Calculated properties

formula & symmetry & system & observed & theory & calculated minimum vertical band gap [eV] \\
\hline
rhombohedral Al1 In1 S4 Zn1 & R3m, No. 160 & - & - & PBE & 1.377 \\
β-AlGaO3 & C2/m, No. 12 & (100) surface, 11.8 Å thick & AlGaO3 (alloy, R-3c): band gap = 6.45 eV (film, XPS energy-loss onset) & PBEsol & 2.936 \\